Calculated properties

potassium tetrafluorobromate in #140; DFT (r2SCAN); electronic permittivity by r2SCAN 2.30
boron phosphate in #7; DFT (r2SCAN); electronic permittivity by r2SCAN 2.50 [experiment: BPO4 (tetragonal I-4): electronic permittivity = 2.7 (single crystal, in the basal plane, 300 K, FTIR reflectivity)]